| crystal | symmetry | system | theory | calculated direct gap Eg,dir [eV] | experiment |
|---|---|---|---|---|---|
| ordered In0.25Al0.75N | P3m1, No. 156 | - | DFT-r2SCAN | 1.573 | - |
| HfLu2O7Si | Cm, No. 8 | - | DFT-PBEsol | 4.460 | - |
| AsIn | - | - | DFT-HSE06 | 0.424 | band gap = 0.36 eV |
| SnSSe | C2/m | +1% uniaxial strain along [010] | PBEsol0 | 2.152 | - |
| AgCl3Li2 | Immm, No. 71 | +2.4% biaxial strain in the (100) plane | DFT-HSE06 | 5.100 | - |
| Ga6Se5S | - | sheet | DFT (LDA) | 2.380 | - |
| MgO2Sn | Imma, No. 74 | - | DFT (LDA) | 1.811 | - |
| BiSbTe3 | - | sheet | DFT (LDA) | 0.962 | - |
| ordered MoS0.5Se1.5 | P3m1, No. 156 | - | PBE+rVV10L | 1.223 | - |
| ordered Ga0.5Al1.5O3 | R-3, No. 148 | - | DFT-r2SCAN | 5.636 | Ga0.5Al1.5O3 (alloy, R-3c): band gap = 7.88 eV (film, XPS energy-loss onset) |
| N2W | P-6m2, No. 187 | +1% uniaxial strain along [1-100] | DFT-HSE06 | 2.048 | - |
| AlCa2O6Ta | P4/mmm, No. 123 | - | DFT-PBEsol | 2.234 | - |